Q: What does r²SCAN give for Ce$_{2}$O$_{2}$Cl$_{5}$ (No. 65) ((010) biaxial strain, ε = -2.25%)?
A: The lattice constant a is 8.313 Å, the lattice constant b is 14.07 Å, the lattice constant c is 4.026 Å, the density is 3.452 g/cm³, the mean distance to the nearest neighbour is 2.441 Å and the shortest distance from Cl to its first shell of neighbours is 2.761 Å.

Q: What does HSE06+D3 give for C$_{22}$H$_{16}$N$_{2}$ (No. 14) (under 2 GPa)?
A: The calculated smallest direct gap is 2.778 eV.

Task: estimate the r²SCAN+D3(BJ) result for C$_{4}$H$_{4}$As$_{8}$ (No. 14).
Answer: lattice constant a 9.491 Å, lattice constant b 6.211 Å, lattice constant c 12.43 Å, density 3.786 g/cm³, mean distance to the nearest neighbour 1.625 Å and β of the conventional cell 128.7 °

Task: estimate the AM05 result for MgAuF$_{5}$ (No. 2).
Answer: lowest optical phonon at the zone centre (negative if imaginary) 123.2 cm⁻¹

Q: What does GFN1-xTB (tight binding) give for zirconium trisulfide (ZrS$_{3}$) (No. 63) (+0.5% uniaxial deformation along [001]) (remark: doubtful: it relaxed to a cell whose proportions differ from the given one's by over 8%)?
A: The hole mass (harmonic mean over directions) is 2.168 m_e, the energy relative to the unstrained cell is 0.138 meV/atom and the uniaxial stress, positive in tension is 0.451 GPa.
As measured, unstrained ZrS3 (P21/m) has a hole mass of 0.49 m_e (along a, nano-ARPES).

Q: What does HSE give for CoAl$_{2}$ (No. 225) (remark: without LO-TO splitting)?
A: The top optical phonon is 334 cm-1.

Task: estimate the GGA-PBEsol result for Nb2Ir5Mn (Amm2).
Answer: density of states within about 0.2 eV of the Fermi level 0.617 states/eV per atom, spin polarisation near the Fermi level -26.32 % and largest spin moment on one atom 2.153 μB

Task: estimate the MACE-MPA-0 (machine-learned potential) result for orthorhombic calcium zirconium oxide (No. 62) (under 4 GPa).
Answer: volume 13.0 Å³/atom
When CaZrO3 (Pnma) at ambient pressure is measured, the volume is 12.87 Å³/atom (diffraction).

Task: estimate the HISS result for Y6GeTe3Se2 (C2/m).
Answer: volume 26.7 Å³/atom

Task: estimate the MS2 result for Pd2AgCu2In (P-6m2) (on the lattice of Ni2AgCu2In).
Answer: density of states within about 0.2 eV of the Fermi level 0.337 states/eV per atom

Q: What does optB86b-vdW give for BaIrPb (No. 129) (under 8 GPa)?
A: The volume is 25.2 Å³/atom.

Task: estimate the HSEsol result for Ti$_{3}$Si (No. 225).
Answer: elastic constant C44 88.92 GPa, largest spin moment on one atom 1.420 μB, Poisson's ratio (Hill average) 0.313, longitudinal speed of sound in a polycrystal 7.017 km/s, transverse speed of sound in a polycrystal 3.662 km/s and elastic Debye temperature 494.4 K

Task: estimate the PET-OMat-S (machine-learned potential) result for Sn$_{7}$S$_{2}$Se$_{2}$Te$_{3}$ (No. 12).
Answer: lowest optical phonon at the zone centre (negative if imaginary) -45.53 cm⁻¹

Q: What does DFT-LDA give for Hf$_{2}$NbSe$_{2}$Te$_{4}$ (No. 156)?
A: The calculated band gap is 0.00 eV.

Task: estimate the GGA-PBEsol result for Nb$_{3}$Ru$_{4}$Ti (No. 139).
Answer: bulk modulus 249 GPa

Task: estimate the HSE result for K$_{2}$BaCd$_{2}$Te$_{4}$ (No. 12).
Answer: calculated smallest direct gap 2.228 eV

Task: estimate the rev-vdW-DF2 result for W$_{2}$S$_{3}$I$_{2}$Br$_{2}$ (No. 1).
Answer: energy of formation -0.38 eV/atom

Task: estimate the PET-MAD-S 1.6 (machine-learned potential) result for TaW$_{4}$MoAs$_{6}$ (No. 156) (remark: without LO-TO splitting).
Answer: top optical phonon 323 cm-1

Q: What does N12 give for SrFe2O6 (P63/mcm) (on the lattice of SrRu2O6)?
A: The net moment is 0.67 μB/atom.

Q: What does vdW-DF-cx give for CuCdAlTe$_{3}$ (No. 8)?
A: The energy of formation is -0.24 eV/atom.

Q: What does r²SCAN0 give for stannite Cu2CdGeSe4 (I-42m)?
A: The calculated band gap is 1.76 eV.
In experiments on it, the band gap is 1.2 eV (α, stannite type).

Task: estimate the r²SCAN result for Mg$_{2}$Hg$_{2}$SSe$_{3}$ (No. 156).
Answer: hole mass (harmonic mean over directions) 0.280 m_e, shear modulus (Hill average) 15.43 GPa, Young's modulus (Hill average) 42.10 GPa, elastic constant C11 73.99 GPa and elastic constant C12 44.38 GPa

Q: What does SG4 give for ordered Hg$_{0.6}$Cd$_{0.4}$Te (No. 166)?
A: The calculated band gap is 0.00 eV.

Task: estimate the HSE result for Li$_{4}$RhAg$_{3}$ (No. 166).
Answer: density of states within about 0.2 eV of the Fermi level 0.230 states/eV per atom, shear modulus (Hill average) 18.41 GPa, Young's modulus (Hill average) 49.56 GPa, elastic constant C11 98.18 GPa, elastic constant C12 39.49 GPa and elastic constant C13 25.24 GPa